1. orthorhombic N2TaV (space group Amm2, #38): SevenNet-0 (machine-learned potential) bulk modulus K 322 GPa
2. Sb2Se2Te, nanosheet: GGA-PBE lattice parameter a 4.143 Å, lattice constant b 7.175 Å, average distance from each atom to its closest neighbor 2.892 Å, thickness between the outermost atoms 7.166 Å, mean Sb–neighbor distance (6 nearest neighbors) 2.997 Å
3. InGa3N2As2 (space group Pm): GGA-PBEsol enthalpy of formation -0.14 eV/atom
4. tetragonal diiron arsenide(100) surface (space group P4/nmm, #129), 7.3 Å thick layer: GGA-PBE electronic DOS in a window of about ±0.2 eV centered on the Fermi energy 0.846 states/eV per atom, degree of spin polarisation around E_F -48.57 %, maximum spin magnetic moment on a single atom 2.593 μB
5. orthorhombic Al2As7B2In4Sb (space group Amm2, #38): LDA ΔH_mix relative to In2AlBSb4 (Pmm2) and In2AlBAs4 (Pmm2) -9.004 meV/atom
6. trigonal AlCCrTi (space group P-3m1, #164): MACE-MPA-0 (machine-learned potential) lowest zone-center optical phonon frequency (negative if imaginary) 97.22 cm⁻¹
7. hexagonal germanium carbide (space group P-6m2, #187), neutral Ge self-interstitial, periodic cell with 36 atoms: GFN1-xTB (tight binding) computed widest DOS gap near the Fermi level E_F 0.547 eV, computed occupied-unoccupied gap 0.547 eV
8. orthorhombic MgO2Zn (space group Cmmm, #65), neutral Mg-site vacancy, periodic cell with 32 atoms: PBEsol+U total spin magnetic moment of the cell 2 μB, maximum spin magnetic moment on a single atom 0.339 μB
9. GaB2As3 (space group Imm2), (100) surface, 5.4 Å film: PET-MAD-S 1.6+D3(BJ) (machine-learned potential) surface energy γ 1.18 J m⁻²
10. NiAgCu2 (space group I-4m2): r²SCAN+rVV10 (remark: doubtful: it includes the strain energy of another functional's geometry) enthalpy of formation 0.16 eV/atom
11. α-germanium telluride: GGA-PBE (remark: doubtful) computed energy band gap 0.74 eV; vs measured: optical gap = 0.5 eV
12. trigonal S2SeZn3 (space group P3m1, #156): PBE0 computed widest DOS gap near the Fermi level E_F 3.132 eV, computed occupied-unoccupied gap 3.132 eV
13. trigonal HfS2Se2W (space group P3m1, #156): rVV10 electronic DOS in a window of about ±0.4 eV centered on the Fermi energy 0.192 states/eV per atom
14. gamma-indium monoselenide, nanosheet, 3L: MS2 EA 4.55 eV; vs measured: InSe (layered, R3m): electron affinity = 4.45 eV (few layers)
15. AlInCO (space group P3m1): GGA-PBEsol lattice parameter a 3.473 Å, unit cell dimension c 5.415 Å, crystal density 4.986 g/cm3, average distance from each atom to its closest neighbor 1.999 Å, closest atom–atom distance 1.913 Å
16. monoclinic HfN5Ti4 (space group C2/m, #12): GGA-PBEsol lattice parameter a 10.02 Å, lattice constant b 3.026 Å, unit cell dimension c 7.400 Å
17. trigonal Bi2Ga2InSb (space group P3m1, #156): SCAN electronic DOS in a window of about ±0.4 eV centered on the Fermi energy 0.105 states/eV per atom
18. tetragonal gold(I) bromide (space group P42/ncm, #138), nanosheet, 2L: PBE+D3(BJ) (remark: doubtful) direction-averaged hole mass m_h (harmonic mean) 0.420 m_e
19. monoclinic Bi2Sb2Se3Te3 (space group Cm, #8), nanosheet, 3L: RPBE+D3 (remark: doubtful) EA 4.94 eV
20. cubic perovskite barium stannate, Pb atom occupying a Ba lattice site, 1 out of 7: PET-OMAD-S (machine-learned potential) substitution energy E_sub 4.27 eV
21. AlGa3P3As (space group Amm2): GGA-PBEsol enthalpy of formation -0.42 eV/atom
22. rhombohedral aluminum carbide(11-20) surface, 8.4 Å thick layer: PBE+D3(BJ) E_vac − E_VBM 4.65 eV
23. triclinic sodium manganese dioxide (space group P-1, #2): GGA-PBE computed widest DOS gap near the Fermi level E_F 1.553 eV, computed occupied-unoccupied gap 1.553 eV
24. hcp Pd (space group P63/mmc), (10-10) surface, 11.8 Å film: r²SCAN (remark: doubtful) surface energy γ 1.53 J m⁻²; vs measured: Pd (fcc, Fm-3m): mean surface energy = 2.1 J/m²